First-principles data

Formula  Symmetry  Case  Theory  Atomic volume [Å³/atom]  experiment
MgZr2Au  P4mm  -  WC  21  -
tetragonal SrTiO3  I4/mcm  -  r²SCAN+rVV10  12  volume = 11.84 Å³/atom (diffraction)
magnesium boron nitride  No. 123  starting symmetry: Pmmm  AM05  11  Mg3BN3 (P63/mmc): volume = 12.46 Å³/atom (diffraction)
HgZn₄S₅  No. 82  under biaxial strain of +1.6% in the (001) plane  SevenNet-0 (machine-learned potential)  22  -
BaSbO₃  No. 148  -  MACE-MPA-0 (machine-learned potential)  16  -
Pb₂SeTe  No. 25  -  DFT (r2SCAN)  33  -
zinc blende aluminum nitride  -  -  PET-MAD-S 1.6 (machine-learned potential)  10  AlN (P63mc): volume = 10.43 Å³/atom (diffraction)
Ag₂GaBSSe₃  No. 1  under biaxial strain of +2% in the (001) plane  DFT (PBEsol)  21  -
MgCd₂SSe₂  No. 156  -  DFT (PBEsol)  21  -
Ta₃NbRh₄In₂  No. 38  under biaxial strain of +0.8% in the (010) plane  PET-OMAD-S (machine-learned potential)  17  -
Rb3ClBr2  Immm  -  DFT (PBEsol)  38  -
PtCu3  I4/mmm  -  PET-OMAD-S (machine-learned potential)  12  -
NiAs-type BaO  P63/mmc  -3% biaxial strain in the (11-20) plane  MACE-MPA-0 (machine-learned potential)  21  -
Y3LuCo4  Cm  at 5 GPa  DFT (PBEsol)  18  -
Ta₅Pd₂  No. 139  under biaxial strain of +2.4% in the (001) plane  MACE-MPA-0 (machine-learned potential)  18  -
Co₂Ni₃Cu  No. 123  -  DFT (r2SCAN)  11  -